Calculated properties

Calculations on Ba₂LaRuO₆ (R-3) (+1.6% uniaxial strain along [1-100]) with r2SCAN0 yield a magnetic moment of 0.30 μB/atom.
With MACE-MPA-0 (machine-learned potential), we obtain for YMnNiP$_2$ (No. 119) a formation energy of -0.97 eV/atom.
With r2SCAN, we obtain for Pt$_5$Au (No. 123) a density of states within about 0.2 eV of the Fermi level of 1.386 states/eV per atom, a shear modulus (Hill average) of 48.86 GPa, a Young's modulus (Hill average) of 137.4 GPa, an elastic constant C11 of 334.5 GPa, an elastic constant C12 of 194.9 GPa and an elastic constant C13 of 214.0 GPa.
Calculations on Co$_9$AgCu$_2$ (No. 2) ((001)-plane biaxial strain: -0.5%) with r2SCAN yield a density of states within about 0.4 eV of the Fermi level of 0.825 states/eV per atom, a spin polarisation near the Fermi level of -69.39 % and a largest spin moment on one atom of 1.936 μB.
With PET-OMat-S (machine-learned potential), we obtain for La2Mg6SiGe (Amm2) a volume of 24.5 Å³/atom.
With PBEsol+DMFT, we obtain for FeIr3 (Pm-3m) (+1.6% uniaxial strain along [001]) a largest lasting moment of a d shell in the paramagnet of 0.885 μB, a largest instantaneous moment of a d shell of 2.062 μB and a mass enhancement of the quasiparticles of 1.439.
With HSE06, we obtain for Be$_2$CuScTe$_4$ (No. 121) (using the Be$_2$CuGaTe$_4$ cell parameters) an elastic constant C33 of 93.49 GPa, an elastic constant C44 of 15.16 GPa, a Poisson's ratio (Hill average) of 0.397, a longitudinal speed of sound in a polycrystal of 4.102 km/s, a transverse speed of sound in a polycrystal of 1.692 km/s and an elastic Debye temperature of 195.3 K.
Calculations on Au$_2$Cu (No. 63) with mBEEF yield a density of states within about 0.2 eV of the Fermi level of 0.267 states/eV per atom.
With r2SCAN, we obtain for delta-MoN (No. 186) a volume of 10.1 Å³/atom. In the lab, MoN (P63mc) shows a volume of 10.01 Å³/atom (diffraction).
With PBEsol, we obtain for CoIn8 (P-62m) (+0.75% biaxial strain in the (0001) plane) a volume of 23.0 Å³/atom.
Calculations on Ga$_2$Al$_5$P$_7$ (No. 160) (uniaxial [11$\bar{2}$0] strain of +1%) with PBEsol yield a volume of 20.5 Å³/atom.
With rVV10, we obtain for C5H5NO3 (Pnma) (at 4 GPa) a lowest optical phonon at the zone centre (negative if imaginary) of -32.74 cm⁻¹.
Calculations on chalcopyrite AgGaS$_2$ (No. 122) with PET-OMat-S (machine-learned potential) yield a bulk modulus of 60 GPa. Measurements on AgGaS2 (I-42d) find a bulk modulus of 72.2 GPa (average of published measurements).
With MS1, we obtain for Ag$_4$Co (No. 72) (uniaxial [100] strain of +0.75%) a magnetic moment of 0.39 μB/atom.
With HSE06, we obtain for Sr$_2$CoGe (No. 160) (uniaxial [0001] strain of -2%) (remark: doubtful) a mean Fermi velocity of 3.765 10⁵ m/s.
Calculations on MoSn$_2$S$_4$Se$_2$ (No. 12) ((001)-plane biaxial strain: +1%) with rev-vdW-DF2 yield a magnetic moment of 0.09 μB/atom.